With AM05, we obtain for a neutral Vac$_{O}$ center (next to 2 Hf) in HfZrO$_{4}$ (P$\bar{4}$m2) (24-atom cell, from the pure elements) (remark: doubtful: it includes the strain energy of another functional's geometry) an E$_{f}$ of 6.36 eV.
With r2SCAN meta-GGA, we obtain for the (010) surface of InSc$_{2}$BN$_{4}$ (Cm) (5.2 Å film) (remark: doubtful: the cells may differ in a second way, such as a distortion that only some of them made, so their differences needn't come from the stated change) an EA of 3.23 eV.
Calculations on Cs2LiGaF6 (P-3m1) with DFT (PBEsol) yield an average high-frequency dielectric constant of 2.291, a static refractive index n(0) averaged over directions of 1.514 and a linear birefringence (e-ray index minus o-ray index) of -0.007.
With SCAN, we obtain for a Cl$_{O}$ center in argutite (GeO$_{2}$) (1 in 16) a calculated largest gap near E$_{F}$ of 0.857 eV and a calculated ε(lowest unoccupied) − ε(highest occupied) of 0.000 eV. Measurements on undoped GeO2 (rutile, P42/mnm) find a band gap of 4.68 eV (10 K, optical absorption).
Calculations on a Hf$_{Nb}$ center in A15 Nb$_{3}$Al (Pm$\bar{3}$n) (1 in 24) with MACE-MPA-0 (machine-learned potential) yield an energy of substitution of 0.03 eV.
With r2SCAN meta-GGA, we obtain for a Ta$_{V}$ center in Zr$_{3}$VC$_{4}$ (Pm$\bar{3}$m) (1 in 4) an electronic density of states near the Fermi level (within about 0.4 eV) of 0.328 states/eV per atom.
Calculations on a neutral Vac$_{In}$ center (site 2 of 5) in In$_{5}$AlN$_{6}$ (P3m1) (36-atom cell) with DFT-LDA yield a total spin moment m$_{s}$ of the cell of 3 Bohr magnetons and a largest on-site spin moment of 0.734 Bohr magnetons.
With DFT (PBEsol), we obtain for TiTaSi4 (F222) a cell length a of 4.771 Å, a b-axis lattice constant of 8.237 Å, a c of 8.577 Å, a ρ of 6.723 g/cm³, an average nearest-neighbor distance of 2.532 Å and a smallest interatomic separation of 2.515 Å.
With DFT (PBE), we obtain for CoNi$_{2}$Si$_{6}$ (Immm) a volume per atom of 13.1 Å³/atom.
Calculations on TiNiSi4 (R-3m) with DFT (PBEsol) yield a volume per atom of 14.5 Å³/atom.
Calculations on cuprite (Cu$_{2}$O) with PBE+U yield a longitudinal sound speed in the polycrystalline material of 4.217 km s⁻¹, a v$_{t}$ (polycrystal) of 0.695 km s⁻¹ and a Debye characteristic temperature from elastic data of 99.07 K. Experiment gives it a longitudinal speed of sound of 4.5 km/s (single crystal) and a Debye temperature of 187.8 K (cubic, single crystal, 293 K, from elastic constants, from Hill average of single-crystal elastic constants, ultrasonic pulse).
Calculations on Ti$_{2}$PdZn (P4/mmm) (under +2% of biaxial strain in the (001) plane) with DFT (PBEsol) yield an electronic density of states near the Fermi level (within about 0.4 eV) of 1.137 states/eV per atom.
Calculations on Ta$_{3}$N$_{5}$ (Cmcm) with PBE0@PBE yield a calculated VBM–CBM gap of 3.02 eV.
With PET-MAD-S 1.6 (machine-learned potential), we obtain for a neutral Cu$_{Ca}$ center in CaCu$_{5}$ (P6/mmm) (36-atom cell, Cu-rich) an E$_{f}$ of 1.25 eV.
With MACE-MPA-0 (machine-learned potential), we obtain for the (110) surface of zinc-blende InP (12.6 Å film) a surface formation energy of 0.56 J m⁻². Experiment gives it a surface energy of 0.86 J/m² (single crystal, (110) face, indentation bend fracture).
Calculations on the (11-20) surface of Al2NP (R3m) (5.2 Å film) with PBE+D3 yield an EA of 4.36 eV.
Calculations on a neutral Ga$_{P}$ center (site 2 of 3) in Ga$_{2}$AsP (P3m1) (36-atom cell) with revPBE (remark: doubtful) yield a total spin moment m$_{s}$ of the cell of 0.266 Bohr magnetons and a largest on-site spin moment of 0.031 Bohr magnetons.
Calculations on the (001) surface of ThRu$_{2}$B$_{2}$ (Fddd) (7.5 Å film) with r2SCAN+SOC yield a work function of 3.12 eV.
Calculations on Ga2HfZrP4F2 (Imm2) with DFT (PBEsol) yield an average distance d$_{avg}$ from Zr to the 6 nearest atoms of 2.626 Å.
Calculations on the (111) surface of vacancy-ordered double perovskite Cs$_{2}$TeCl$_{6}$ (6.0 Å film) with DFT (PBEsol) yield a surface formation energy of 0.06 J m⁻².
Calculations on a neutral S$_{Sn}$ center (site 3 of 5) in CdSn$_{5}$S$_{6}$ (Pm) (24-atom cell) with r2SCAN+rVV10 yield an average outward displacement of the defect's nearest neighbors of 0.246 Å and a maximum host-atom displacement of 0.489 Å.
With DFT (PBE), we obtain for zinc-blende InAs (F$\bar{4}$3m) a cell length a of 6.190 Å, a ρ of 5.313 g/cm³, an average nearest-neighbor distance of 2.680 Å and a smallest interatomic separation of 2.680 Å. Experiment gives it a = 6.058 Å (zincblende, ambient conditions) and a density of 5.69 g/cm³.
Calculations on a 2D sheet of Hf$_{2}$ZrSnSe$_{8}$ with DFT (PBEsol) (remark: doubtful: the cell and its end members may not have kept one structure) yield an E$_{mix}$ (reference: Hf$_{3}$ZrSe$_{8}$ and ZrSn$_{3}$Se$_{8}$ sheets of the same type) of 22.77 meV/atom.
With PET-OMAD-S (machine-learned potential), we obtain for a neutral Vac$_{As}$ center in In$_{2}$NAs (R3m) (28-atom cell, from the pure elements) an E$_{f}$ of -0.28 eV.
Calculations on Sb substituting for Si (next to 1 Si and 3 Sn) in SnGe5Si2 (R3m) (25% Sb) with DFT (PBE) yield an electronic density of states near the Fermi level (within about 0.4 eV) of 0.219 states/eV per atom.
With HSE06@PBE, we obtain for the (010) surface of AlB2N3 (Cm) (5.3 Å film) an ionization energy of 6.11 eV.
Calculations on the (001) surface of CoB (Pnma) (5.8 Å film) with DFT (PBEsol) yield a work function of 5.18 eV.
Calculations on a 2D sheet of Cd$_{2}$AsI (P3m1) (3 layers) with DFT-LDA yield a calculated VBM–CBM gap of 0.00 eV.
With r2SCAN+D3(BJ), we obtain for a sheet of WMoS2Se2 (Cm) (1 layer) an average electron effective mass of 0.42 m0.
With DFT-LDA, we obtain for the (0001) surface of SnGe (P$\bar{6}$m2) (7.0 Å film, hydrogen-capped) a work function of 4.55 eV.
Calculations on a neutral Ni vacancy (site 2 of 2) in CoNi3Si8 (Pmmm) (24-atom cell) with DFT (PBE) yield an electronic density of states near the Fermi level (within about 0.4 eV) of 0.249 states/eV per atom.
Calculations on the (001) surface of fcc Cu (7.1 Å film) with DFT (PBEsol) yield an average nearest-neighbor distance of 2.498 Å, a vertical distance between the film's topmost and bottommost nuclei of 5.294 Å and a smallest interatomic separation of 2.498 Å.